{"formula": "La2Ru3Si5", "sg": "Ibam", "xc": "a learned potential, at 300 K with vibrations, on a structure that the potential relaxed and DFT didn't", "mean atomic volume at room temperature from a machine-learned force field with lattice vibrations [Å^3/atom]": 17.30}
{"formula": "NbCoB2", "sg": "Pnma", "lab value": "volume = 9.72 Å³/atom (diffraction)", "xc": "a learned potential, at 300 K with vibrations, on a structure that the potential relaxed and DFT didn't", "mean atomic volume at room temperature from a machine-learned force field with lattice vibrations [Å^3/atom]": 9.58}
{"formula": "CaCd3Ge4P8", "sg": "P-4", "xc": "a learned potential, at 300 K with vibrations, on a structure that the potential relaxed and DFT didn't", "mean atomic volume at room temperature from a machine-learned force field with lattice vibrations [Å^3/atom]": 22.92}
{"formula": "CeLuCo4", "sg": "F-43m", "xc": "a learned potential, at 300 K with vibrations, on a structure that the potential relaxed and DFT didn't", "mean atomic volume at room temperature from a machine-learned force field with lattice vibrations [Å^3/atom]": 15.13}